Calculated properties

[PBE] cubic manganese aluminum gallium carbide (Mn6AlGaC2) [Fm-3m], -1.6% axial strain in the [111] direction: lattice constant a = 7.608 Å, volumetric mass density = 6.796 g/cm³, average nearest-neighbor distance = 2.056 Å, d_min(Al–first shell) = 2.671 Å, distance from Al to its farthest first-shell neighbor = 2.708 Å, ⟨ε⊥⟩ = 0.491 %
[PBE+D3(BJ)] monoclinic S1 Se3 W2 [P2/m], under biaxial strain of +1% in the (001) plane: lattice constant a = 5.677 Å, b lattice parameter = 3.281 Å, unit-cell edge length c = 12.61 Å, volumetric mass density = 9.001 g/cm³, average nearest-neighbor distance = 2.476 Å, d_min(S–first shell) = 2.411 Å
[PBEsol] tetragonal strontium cerium tin oxide (Sr2CeSnO6) [P4/mmm]: lattice constant a = 5.959 Å, unit-cell edge length c = 4.249 Å, volumetric mass density = 5.834 g/cm³, average nearest-neighbor distance = 2.246 Å, d_min(Sn–first shell) = 2.026 Å, distance from Sn to its farthest first-shell neighbor = 2.125 Å
[PBEsol] Co2FeAl [Fm-3m]: lattice constant a = 5.642 Å, volumetric mass density = 7.421 g/cm³, average nearest-neighbor distance = 2.443 Å; vs measured: a = 5.73 Å (Heusler)
[r2SCAN] monoclinic Ge1 O4 Si1 [P2_1/c], +0.75% axial strain in the [001] direction: lattice constant a = 5.115 Å, b lattice parameter = 4.293 Å, unit-cell edge length c = 5.143 Å, volumetric mass density = 5.316 g/cm³, average nearest-neighbor distance = 1.785 Å, d_min(Ge–first shell) = 1.861 Å
[PBE] GeCSi6 [Pm], -1.5% biaxial strain in the (001) plane: lattice constant a = 6.009 Å, b lattice parameter = 3.608 Å, unit-cell edge length c = 6.498 Å, volumetric mass density = 2.984 g/cm³, average nearest-neighbor distance = 2.150 Å, d_min(Ge–first shell) = 2.078 Å
[PBE+D3(BJ)] rhombohedral C2 Ge1 Si1 [R3m]: lattice constant a = 3.173 Å, volumetric mass density = 3.445 g/cm³, average nearest-neighbor distance = 1.835 Å, d_min(Ge–first shell) = 1.837 Å, distance from Ge to its farthest first-shell neighbor = 1.837 Å
[PBE] orthorhombic tungsten molybdenum oxide (W2MoO9) [Cmmm]: lattice constant a = 5.416 Å, b lattice parameter = 16.25 Å, unit-cell edge length c = 3.829 Å, volumetric mass density = 5.989 g/cm³, average nearest-neighbor distance = 1.913 Å
[PBE] monoclinic C1 Mo5 N7 Ti3 [Cm], under biaxial strain of +1.2% in the (010) plane: lattice constant a = 10.05 Å, b lattice parameter = 5.696 Å, unit-cell edge length c = 5.686 Å, volumetric mass density = 7.484 g/cm³, average nearest-neighbor distance = 2.164 Å, d_min(Ti–first shell) = 2.135 Å
[PBEsol] Cd3Mn2Te5 [R-3m], spins ferromagnetic: lattice constant a = 4.144 Å, unit-cell edge length c = 51.08 Å, volumetric mass density = 7.117 g/cm³, average nearest-neighbor distance = 2.883 Å
[PBE] monoclinic hafnium zirconium nickel phosphide (HfZrNiP) [P2_1/m]: lattice constant a = 5.237 Å, b lattice parameter = 3.617 Å, unit-cell edge length c = 7.441 Å, volumetric mass density = 9.024 g/cm³, average nearest-neighbor distance = 2.495 Å, conventional unit cell angle β = 110.2 degrees
[PBE] hexagonal cobalt iridium nickel arsenide (Co2IrNiAs2) [P-62m], under biaxial strain of -2% in the (0001) plane: lattice constant a = 6.296 Å, unit-cell edge length c = 6.905 Å, volumetric mass density = 10.90 g/cm³, average nearest-neighbor distance = 2.366 Å, d_min(Co–first shell) = 2.436 Å, distance from Co to its farthest first-shell neighbor = 3.100 Å
[PBEsol] monoclinic Al2 As1 In2 N3 [Cm], -2.4% axial strain in the [010] direction: lattice constant a = 11.31 Å, b lattice parameter = 3.436 Å, unit-cell edge length c = 6.292 Å, volumetric mass density = 5.488 g/cm³, average nearest-neighbor distance = 2.025 Å, d_min(Al–first shell) = 1.871 Å
[PBE] trigonal C1 N1 Nb1 Ta1 [P3m1], under biaxial strain of +1% in the (0001) plane: lattice constant a = 3.065 Å, unit-cell edge length c = 5.468 Å, volumetric mass density = 11.19 g/cm³, average nearest-neighbor distance = 2.225 Å, d_min(C–first shell) = 2.214 Å, distance from C to its farthest first-shell neighbor = 2.220 Å
[LDA] PtPdNi2Ge4 [Pm]: lattice constant a = 5.439 Å, b lattice parameter = 3.524 Å, unit-cell edge length c = 5.964 Å, volumetric mass density = 10.30 g/cm³, average nearest-neighbor distance = 2.369 Å, conventional unit cell angle β = 90.19 degrees
[PBEsol] orthorhombic Ga [Cmce], under biaxial strain of +1% in the (100) plane (remark: doubtful: the k-mesh, or the interpolation on it, may be too coarse): lattice constant a = 4.480 Å, volumetric mass density = 5.933 g/cm³, average nearest-neighbor distance = 2.502 Å, d_min(Ga–first shell) = 2.502 Å, distance from Ga to its farthest first-shell neighbor = 2.771 Å, out-of-plane strain ε⊥ for the (100) orientation = -1.495 %; vs measured: Ga (A11, Cmce): a = 4.52 Å (293 K, on the paper's own axes); unstrained Ga (orthorhombic, Cmce): density = 5.93 g/cm³ (298 K)
[PBE+U] orthorhombic calcium nickel tantalum oxide (Ca2Ni2Ta3O10) [Fmm2]: lattice constant a = 5.642 Å, b lattice parameter = 26.87 Å, unit-cell edge length c = 5.643 Å
[PBEsol] rhombohedral BaTiO3 [R3m], +3% biaxial strain in the (0001) plane: lattice constant a = 5.827 Å, unit-cell edge length c = 6.902 Å, volumetric mass density = 5.723 g/cm³, average nearest-neighbor distance = 2.052 Å, d_min(O–first shell) = 1.871 Å, distance from O to its farthest first-shell neighbor = 1.871 Å; vs measured: unstrained BaTiO3 (P4mm): density = 6 g/cm³ (300 K); unstrained BaTiO3 (R3m): a = 5.656, c = 6.953 Å (diffraction)
[PBE] tetragonal lead zirconium titanium oxide (Pb2ZrTiO6) [P4mm]: lattice constant a = 4.002 Å, volumetric mass density = 7.556 g/cm³, average nearest-neighbor distance = 2.068 Å, d_min(Pb–first shell) = 2.507 Å, distance from Pb to its farthest first-shell neighbor = 2.548 Å
[PBEsol] tetragonal aluminum indium gallium arsenide (AlInGa2As4) [P-4m2], -2.25% axial strain in the [110] direction: lattice constant a = 4.061 Å, unit-cell edge length c = 23.32 Å, volumetric mass density = 5.020 g/cm³, average nearest-neighbor distance = 2.482 Å, d_min(As–first shell) = 2.465 Å, distance from As to its farthest first-shell neighbor = 2.596 Å
[PBEsol] chalcopyrite BeSiN2 [I-42d], -1.6% uniaxial strain along [001]: lattice constant a = 4.072 Å, unit-cell edge length c = 8.000 Å, volumetric mass density = 3.260 g/cm³, average nearest-neighbor distance = 1.749 Å, d_min(Be–first shell) = 1.762 Å, distance from Be to its farthest first-shell neighbor = 1.762 Å; vs measured: unstrained BeSiN2 (wurtzite, P63mc): density = 3.24 g/cm³ (X-ray density)
[PBE] orthorhombic hafnium zirconium titanium oxide (HfZrTi2O8) [C222], under biaxial strain of +3% in the (001) plane: lattice constant a = 5.703 Å, b lattice parameter = 10.51 Å, unit-cell edge length c = 5.344 Å, volumetric mass density = 5.116 g/cm³, average nearest-neighbor distance = 2.014 Å, d_min(Ti–first shell) = 2.000 Å
[PBEsol] CuZr [Cm], -2.4% biaxial strain in the (100) plane: lattice constant a = 6.601 Å, b lattice parameter = 7.968 Å, unit-cell edge length c = 5.226 Å, volumetric mass density = 7.686 g/cm³, average nearest-neighbor distance = 2.580 Å, d_min(Cu–first shell) = 2.488 Å; vs measured: unstrained CuZr (amorphous): density = 7.3 g/cm³ (metallic glass)
[PBE+D3(BJ)] rhombohedral Bi4 Se1 Te2 [R-3m]: lattice constant a = 4.387 Å, unit-cell edge length c = 40.89 Å, volumetric mass density = 8.554 g/cm³, average nearest-neighbor distance = 3.067 Å, d_min(Bi–first shell) = 3.047 Å, distance from Bi to its farthest first-shell neighbor = 3.090 Å